| compound | symmetry | case | method | remark | result | measured |
|---|---|---|---|---|---|---|
| Fe-Co compound Fe<sub>3</sub>Co<sub>2</sub> | C2/m | (010) biaxial strain, ε = +2% | EAM (force field) | - | energy relative to the unstrained cell 4.252 meV/atom; mean in-plane stress, positive in tension 3.059 GPa | - |
| Ge<sub>4</sub>Sn<sub>3</sub>Te<sub>7</sub> | C2/m | +3% (010) biaxial strain, out-of-plane dimension fixed | r2SCAN | - | mean in-plane stress, positive in tension 2.344 GPa | - |
| zinc sulfide ZnS | P6<sub>4</sub>22 | - | PBE+D3(BJ) | without LO-TO splitting | highest zone-center phonon 335 cm⁻¹ | ZnS (F-43m): highest zone-centre phonon 276.9 cm⁻¹ (inelastic neutron scattering at room temperature) |
| indium aluminum sulfide InAlS<sub>3</sub> | R-3c | - | PBEsol | - | density 4.151 g/cm³; mean distance to the nearest neighbour 2.408 Å; lattice constant a 6.350 Å; lattice constant c 16.36 Å; mean distance from the S site to its 3 nearest neighbours 2.412 Å | - |
| ClCuGaP | I2<sub>1</sub>2<sub>1</sub>2<sub>1</sub> | -1.5% (001) biaxial strain, out-of-plane dimension fixed | PBE | - | hole mass (harmonic mean over directions) 0.645 m_e; energy relative to the unstrained cell 2.559 meV/atom; mean in-plane stress, positive in tension -1.171 GPa | - |
| magnesium zinc oxide MgZn<sub>5</sub>O<sub>6</sub> | R3 | - | rigid-ion Morse (force field) | - | bulk modulus 145 GPa | - |
| Mn-Co-Ni compound Mn<sub>2</sub>CoNi | Pmmm | - | PBEsol | - | magnetic moment 0.00 μB per atom | - |
| bismuth ruthenium iron oxide Bi<sub>2</sub>RuFeO<sub>6</sub> | C2/m | P = 4.5 GPa | HSE03 | - | largest spin moment on one atom 4.179 μB | - |
| indium gallium aluminum phosphide In<sub>2</sub>GaAlP<sub>4</sub> | R3m | - | r²SCANh | - | calculated smallest direct gap 1.868 eV | - |
| lead cadmium sulfide PbCdS<sub>2</sub> | P3m1 | with the lattice vectors of PbCdSe<sub>2</sub> | PBE | - | calculated smallest direct gap 1.536 eV | - |
| scandium yttrium aluminum nitride ScYAlN<sub>3</sub> | I4mm | - | LDA | - | electron effective mass 0.20 electron masses | - |
| manganese zirconium titanium oxide Mn<sub>2</sub>ZrTiO<sub>6</sub> | R3 | - | LDA+U | not the ground state | largest spin moment on one atom 4.575 μB | - |
| NbW4GeSi9 | No. 107 | - | vdW-DF-cx | - | calculated band gap 0.00 eV | - |
| vanadium zirconium fluoride VZr<sub>2</sub>F<sub>11</sub> | Ibam | - | PBE+U | - | volume 14.2 Å³ per atom | - |
| rutile O<sub>2</sub>Ti | - | - | r2SCAN | - | formation energy -3.36 eV per atom | formation enthalpy -942 kJ/mol (rutile, 298 K) |
| ordered Ge<sub>0.125</sub>Si<sub>0.875</sub> | P-43m | (001) biaxial strain, ε = -2.4% | PBE | - | energy relative to the unstrained cell 12.72 meV/atom; mean in-plane stress, positive in tension -4.174 GPa | - |
| Co<sub>2</sub>GePt<sub>2</sub>Si | Pm | - | r2SCAN | doubtful | volume 13.1 Å³ per atom | - |
| Gd<sub>2</sub>N<sub>4</sub>O<sub>3</sub>Si<sub>3</sub> | P-42<sub>1</sub>m | - | PBE+U | - | magnetic moment 1.17 μB per atom | - |
| ordered Sn<sub>0.75</sub>Ge<sub>0.25</sub>O | Cm | - | rVV10 | - | lattice constant a 5.169 Å; lattice constant b 4.657 Å; lattice constant c 11.89 Å; density 5.718 g/cm³; mean distance to the nearest neighbour 2.101 Å; β of the conventional cell 91.49 ° | - |
| GdGaO3 | R3c | - | HSE06 | - | calculated band gap 5.04 eV | - |
| BaFe7O9 | Pmm2 | - | PBE+U | - | lattice constant a 4.053 Å; lattice constant b 4.077 Å; lattice constant c 12.47 Å | - |
| Mg<sub>3</sub>O<sub>2</sub>S | P-3m1 | - | WC | without LO-TO splitting | highest zone-center phonon 538 cm⁻¹ | - |
| sodium lithium fluoride NaLi<sub>2</sub>F<sub>3</sub> | I4/mmm | - | PBE | - | lowest optical phonon at the zone centre (negative if imaginary) -88.07 cm⁻¹ | - |
| magnesium aluminum hafnium oxide MgAl<sub>2</sub>HfO<sub>6</sub> | P-3m1 | - | MACE-MPA-0 (machine-learned potential) | - | formation energy -3.09 eV per atom | - |
| Sc3Mn2Ge3 | Cmcm | - | PBE | - | formation energy -0.60 eV per atom | - |
| ordered Sr<sub>0.5</sub>Ca<sub>0.5</sub>Br<sub>2</sub> | P4/nmm | - | LDA | - | electron effective mass 0.31 electron masses | - |
| hcp Cd | P6<sub>3</sub>/mmc | - | SevenNet-0 (machine-learned potential) | without LO-TO splitting | highest zone-center phonon 84 cm⁻¹ | - |
| rock-salt ZrN | Fm-3m | -0.75% uniaxial strain along [001] | MACE-MPA-0 (machine-learned potential) | without LO-TO splitting | highest zone-center phonon 426 cm⁻¹ | - |
| rutile O<sub>2</sub>W | P4<sub>2</sub>/mnm | - | PBE | - | density 10.56 g/cm³; mean distance to the nearest neighbour 1.984 Å; lattice constant a 5.008 Å; lattice constant c 2.707 Å; mean distance from the W site to its 6 nearest neighbours 2.036 Å | O2W (δ, P21/c): density 10.82 g/cm³ (theoretical (X-ray) density) |
| Ag-In-Sn compound Ag<sub>6</sub>InSn | P4/mmm | (001) biaxial strain, ε = -4.5% | WC | - | density of states within about 0.2 eV of the Fermi level 0.292 states/eV per atom | - |
| IrCo | R-3m | - | r2SCAN | - | density of states within about 0.4 eV of the Fermi level 1.114 states/eV per atom; largest spin moment on one atom 2.003 μB | - |
| Ti3VS5Se3 | P3m1 | on the lattice of Mo3VS5Se3 | PBE+D3(BJ) | - | density of states within about 0.4 eV of the Fermi level 0.493 states/eV per atom; spin polarisation near the Fermi level -1.49 %; largest spin moment on one atom 0.734 μB | - |